HSE06 gives Li2CdGeS4 (space group Pmn2_1) a theoretical bandgap energy of 3.5 eV. Experiment gives it a band gap of 3.1 eV (powder, diffuse reflectance).
HSE06 gives CuInP2Se6 (space group P-31c) a theoretical bandgap energy of 1.3 eV.
HSE06 predicts that CaPbBr4 (space group C2/m) has a theoretical bandgap energy of 4.0 eV.
r²SCAN+U gives Fe4O5 (space group C2/m) a theoretical bandgap energy of 1.6 eV.
HSE06 predicts that BaGeS3 (space group P2_1/c) has a theoretical bandgap energy of 2.6 eV.
HSE06 gives Ra3Ho4O9 (space group R32) (remark: 4f levels left out) a theoretical bandgap energy of 4.4 eV.
HSE06+D3 gives MgNiO2 (space group P4/mmm) a theoretical bandgap energy of 4.8 eV.
r2SCAN predicts that TaNF (space group P4/nmm) has a theoretical bandgap energy of 0.0 eV.
r2SCAN gives wurtzite chromium(III) nitride (space group P6_3mc) a theoretical bandgap energy of 0.0 eV.
HSE06 gives monoclinic Rb2KInF6 a theoretical bandgap energy of 7.7 eV.
r2SCAN predicts that Ge(SeO3)2 (space group Pa-3) has a theoretical bandgap energy of 4.0 eV. In the lab, Ge(SeO3)2 (P21/c) shows a band gap of 5.27 eV (powder, optical diffuse reflectance).
r²SCAN+rVV10 predicts that HfSiPS2 (space group P-3m1) has a theoretical bandgap energy of 0.3 eV.
r²SCAN+rVV10 gives sodium nickel trifluoride (space group Pnma) a theoretical bandgap energy of 3.3 eV.
r²SCAN+rVV10 gives CsInTe3 (space group P2_1/c) a theoretical bandgap energy of 1.4 eV.
r2SCAN predicts that Sc3Rh2PtSn3 (space group P-62m) has a theoretical bandgap energy of 0.0 eV.
GW (G₀W₀@r²SCAN) gives Hg4CdO5 (space group C2) (start: r²SCAN) a theoretical bandgap energy of 2.2 eV.